Calculations on MgZnSSe in P3m1, No. 156 with GW (G0W0@PBE) yield a calculated smallest direct gap of 2.958 eV.
With HSE06@PBE, we obtain for Mg$_3$Cd$_3$S$_5$Se in P3m1, No. 156 a calculated smallest direct gap of 2.532 eV.
Calculations on Sr3HfZr2O9 in P4/mmm with HSE06@PBE yield a calculated smallest direct gap of 5.628 eV.
Calculations on PbSrZr$_2$O$_6$ in P4/mmm, No. 123 with LDA yield a calculated smallest direct gap of 3.142 eV.
With HSE06, we obtain for Mg$_4$CdSe$_5$ in R3m, No. 160 a calculated smallest direct gap of 2.579 eV.
Calculations on coccinite (HgI$_2$) (+2.4% (001) biaxial strain, out-of-plane dimension fixed) with vdW-DF-cx (remark: doubtful: it relaxed to a cell whose proportions differ from the given one's by over 8%) yield a calculated smallest direct gap of 1.153 eV. As measured, unstrained HgI2 (red tetragonal, P42/nmc) has a band gap of 2.1 eV (300 K).
Calculations on NaLiS$_2$ in P6$_3$/mmc, No. 194 ((0001) plane strained biaxially by +1.5%) with HSE06 yield a calculated smallest direct gap of 2.124 eV.
Calculations on Janus SnSSe in P3m1, No. 156 (+2.4% [11$\bar{2}$0] uniaxial strain) with LDA yield a calculated smallest direct gap of 0.769 eV.
With B3LYP, we obtain for zinc-blende BP in F$\bar{4}$3m, No. 216 a calculated smallest direct gap of 4.927 eV. In experiments on BP (F-43m), the smallest direct gap is 4.25 eV (film, photo- and electroreflectance).
Calculations on In2Ga4AlN7 in Imm2 with PBE yield a calculated smallest direct gap of 0.855 eV.
With HSE06@PBE, we obtain for tetragonal ZrO$_2$ a calculated smallest direct gap of 6.190 eV. In the lab, ZrO2 (tetragonal, P42/nmc) shows a smallest direct gap of 5.87 eV (film, nanostructure, 5 nm layers in Al2O3 nanolaminate, Al2O3 absorption subtracted, optical transmission and reflection).
With PBEsol0, we obtain for alpha-PbO2-type SnO$_2$ in Pbcn, No. 60 a calculated smallest direct gap of 3.653 eV. Experimentally, SnO2 (Pbcn) has a band gap of 3.74 eV (film, optical transmission).
Calculations on HfPtS2Se2 in P2/m with PBE+D3(BJ) yield a calculated smallest direct gap of 0.660 eV.
With PBE, we obtain for ZrSi$_5$N$_8$ in Pm, No. 6 ((100) plane strained biaxially by -0.8%) a calculated smallest direct gap of 2.650 eV.
Calculations on AlB$_3$N$_4$ in P3m1, No. 156 (+2% (11$\bar{2}$0) biaxial strain, out-of-plane dimension fixed) with GW (G0W0@PBE) yield a calculated smallest direct gap of 6.252 eV.
Calculations on SiC in P6$_3$/mmc, No. 194 with HSE06@PBE yield a calculated smallest direct gap of 1.561 eV. Experimentally, SiC (3C, F-43m) has a smallest direct gap of 5.8 eV (X5v-X1c critical point transition, assigned with band calculation, reflectivity).
With GW (G0W0@PBE), we obtain for NbW2ReS8 in Pmm2 a calculated smallest direct gap of 1.760 eV.
Calculations on willemite-II Si$_3$N$_4$ in I$\bar{4}$3d, No. 220 ((001) plane strained biaxially by +1%) with PBE yield a calculated smallest direct gap of 4.213 eV. In experiments on unstrained Si3N4 (cubic spinel, Fd-3m), the band gap is 4.8 eV (powder, soft X-ray absorption and emission spectroscopy).
With HSE06@PBE, we obtain for MgZn$_2$O$_3$ in R3, No. 146 ((0001) plane strained biaxially by +2.4%) a calculated smallest direct gap of 3.240 eV. Experimentally, MgZn2O3 (alloy, P63mc) has a band gap of 3.99 eV (film, optical transmission).
With LDA, we obtain for Mo$_2$S$_3$Se in P3m1, No. 156 ((0001) plane strained biaxially by -1.5%) a calculated smallest direct gap of 1.582 eV.
With HSE06@PBE, we obtain for NaAuC$_2$N$_2$ in R$\bar{3}$, No. 148 (+1% (0001) biaxial strain, out-of-plane dimension fixed) a calculated smallest direct gap of 2.186 eV.
Calculations on zinc-blende GaSb in F-43m with HSE06 yield a calculated smallest direct gap of 0.264 eV. Experimentally, it has a band gap of 0.72 eV (zinc blende, 300 K, optical absorption).
With rev-vdW-DF2, we obtain for GaAl$_2$BN$_4$ in Pmm2, No. 25 a calculated smallest direct gap of 2.240 eV.
With PBEsol, we obtain for CaZnSSe in P3m1, No. 156 a calculated smallest direct gap of 1.756 eV.
Calculations on KAu$_3$O$_2$ in P$\bar{3}$m1, No. 164 with HSE06@PBE yield a calculated smallest direct gap of 2.740 eV.
With GW (G0W0@LDA), we obtain for zinc-blende AlP in F-43m a calculated smallest direct gap of 3.992 eV. When it is measured, the smallest direct gap is 3.6 eV (cubic, 4.2 K, at Γ point).
With HSEsol, we obtain for Cd2Zn3S4Se in R3m a calculated smallest direct gap of 2.205 eV.
Calculations on HfZrGe$_2$O$_8$ in I$\bar{4}$m2, No. 119 ((001) plane strained biaxially by -4.5%) with PBE0@PBE yield a calculated smallest direct gap of 6.941 eV.
Calculations on sinoite (Si$_2$N$_2$O) (+3% strain along the [010] axis, no transverse cell relaxation) with LDA yield a calculated smallest direct gap of 4.597 eV.
Calculations on WMoSi$_4$ in P2, No. 3 ((001) plane strained biaxially by -3%) with HSE06 yield a calculated smallest direct gap of 1.119 eV.
With PBEsol+D3(BJ), we obtain for Mg$_2$Zn$_3$O$_5$ in Cm, No. 8 (+3% shear, axes [010] and [001]) a calculated smallest direct gap of 1.608 eV. Experiment gives Zn0.6Mg0.4O (alloy, wurtzite, P63mc) an optical gap of 4.35 eV (film, 298 K, direct-gap plot, excitonic edge, barrier layer, optical transmittance).
With r2SCANh, we obtain for rutile TiO2 in P42/mnm a calculated smallest direct gap of 3.029 eV. As measured, it has a smallest direct gap of 3.2 eV (rutile).